DFT results

Calculations on O3PbTi (Pm-3m) (under 8 GPa) with BLYP yield an atomic volume of 12.4 Å^3/atom. Experimentally, O3PbTi (P4mm) at ambient pressure has a volume of 12.62 Å³/atom (298 K, diffraction).
With MACE-MPA-0 (machine-learned potential), we obtain for CrO3V (R32) ((0001) plane strained biaxially by -2%) an atomic volume of 10.3 Å^3/atom.
With MACE-MPA-0 (machine-learned potential), we obtain for TiWAl4 (Amm2) (+2% uniaxial strain along [001]) an atomic volume of 15.3 Å^3/atom.
With DFT-r2SCAN, we obtain for Ge3NiRu5Si3 (Imm2) ([010] axis strained uniaxially by +1.6%) an atomic volume of 13.0 Å^3/atom.
With PET-MAD-S 1.6 (machine-learned potential), we obtain for Sn4C3Ge (P3m1) (-0.75% biaxial strain in the (11-20) plane) an atomic volume of 18.4 Å^3/atom.
With MACE-MPA-0 (machine-learned potential), we obtain for ε-FeSi (P213) (under 2 GPa) an atomic volume of 10.6 Å^3/atom.
With DFT (LDA), we obtain for AlGa2N3 (P3m1) an atomic volume of 10.8 Å^3/atom.
With rigid-ion Morse (force field), we obtain for MgZnO2 (R3m) (at 2 GPa) an atomic volume of 11.7 Å^3/atom.